Benchmark for La2Zr2O7 (Fd-3m)

Lattice thermal conductivity at 300 K. Calculations give 1.97 W/(m K) with Boltzmann equation in PET-MAD, on a structure that the potential relaxed and DFT didn't, by the Boltzmann equation in a learned potential. Measurements give 1.6 W/(m K) (thermal conductivity, pyrochlore, approximate), 1.56 W/(m K) (thermal conductivity, pyrochlore), 1.55 W/(m K) (thermal conductivity, pyrochlore, approximate, at elevated temperature up to about 800 C) and 2.41 W/(m K) (thermal conductivity, polycrystal, 98.75% dense, 295 K, laser flash).